{"compound": "Li5Sn2", "space_group": "R-3m", "method": "DFT-r2SCAN", "density of states within about 0.2 eV of the Fermi level [states/eV per atom]": 0.156}
{"compound": "AlBN2", "space_group": "P-4m2", "system": "applied [001]–[100] shear of +3%", "method": "DFT (LDA)", "remark": "doubtful", "hole mass (harmonic mean over directions) [m_e]": 1.392}
{"compound": "Ta3Ag intermetallic", "space_group": "Pm-3m", "method": "WC", "formation energy [eV/atom]": 0.27}
{"compound": "wurtzite BP", "system": "under uniaxial strain of +3% in the [0001] direction, other dimensions fixed", "method": "PET-OMat-S (machine-learned potential)", "energy relative to the unstrained cell [meV/atom]": 13.41, "uniaxial stress, positive in tension [GPa]": 11.72}
{"compound": "LaOCl", "space_group": "P4/nmm", "system": "under 1.5 GPa", "method": "PBEsol+D3", "remark": "doubtful", "hole mass (harmonic mean over directions) [m_e]": 1.440}
{"compound": "tantalum hafnium carbide TaHfC2", "space_group": "P4/mmm", "method": "PET-OMAD-S (machine-learned potential)", "bulk modulus [GPa]": 268}
{"compound": "tetragonal PdO", "space_group": "P42/mmc", "experiment": "band gap 0.8 eV", "method": "DFT-HSE06", "calculated band gap [eV]": 0.90}
{"compound": "InBP2", "space_group": "R-3m", "method": "MACE-MPA-0 (machine-learned potential)", "shear modulus (Hill average) [GPa]": 12.91, "Young's modulus (Hill average) [GPa]": 36.37, "elastic constant C11 [GPa]": 124.0, "elastic constant C12 [GPa]": 73.56, "elastic constant C13 [GPa]": 49.11, "elastic constant C33 [GPa]": 63.56}
{"compound": "rutile SnO2", "space_group": "P42/mnm", "system": "+1% uniaxial strain along [001], other dimensions held", "experiment": "unstrained SnO2 (P42/mnm): highest zone-centre phonon 781 cm⁻¹ (Raman)", "method": "DFT-PBEsol", "remark": "without LO-TO splitting", "highest zone-center phonon frequency [cm-1]": 722}
{"compound": "Y2ScInN4", "space_group": "P4mm", "method": "PET-OMAD-S (machine-learned potential)", "elastic constant C44 [GPa]": 106.6, "Poisson's ratio (Hill average)": 0.235, "longitudinal speed of sound in a polycrystal [km/s]": 7.111, "transverse speed of sound in a polycrystal [km/s]": 4.183, "elastic Debye temperature [K]": 584.8}
{"compound": "MgCdSSe", "space_group": "P3m1", "method": "DFT-PBEsol", "remark": "doubtful", "thermal expansion coefficient along the c axis at 300 K [10⁻⁶/K]": 0.841}
{"compound": "WSiC2", "space_group": "P-4m2", "method": "DFT (LDA)", "formation energy [eV/atom]": 0.31}
{"compound": "antifluorite Rb2Se", "method": "DFT-PBEsol", "Poisson's ratio (Hill average)": 0.302, "longitudinal speed of sound in a polycrystal [km/s]": 2.744, "transverse speed of sound in a polycrystal [km/s]": 1.460, "elastic Debye temperature [K]": 139.8}
{"compound": "K3Sb", "space_group": "P63/mmc", "experiment": "band gap 1.1 eV (hexagonal, Na3As type, n-type)", "method": "PBE+D3", "calculated band gap [eV]": 0.44}
{"compound": "wurtzite AlN", "system": "(0001) in-plane biaxial strain of +1.2%", "experiment": "AlN (F-43m): highest zone-centre phonon 646 cm⁻¹ (film, infrared spectroscopic ellipsometry)", "method": "DFT-PBEsol", "remark": "without LO-TO splitting", "highest zone-center phonon frequency [cm-1]": 705}
{"compound": "gallium aluminum nitride Ga2AlN3", "space_group": "P3m1", "system": "(0001) in-plane biaxial strain of +3%", "experiment": "Ga2AlN3 (alloy, P63mc): band gap 4.09 eV (film, photoluminescence peak)", "method": "GW (G0W0@PBE)", "calculated smallest direct gap [eV]": 3.059}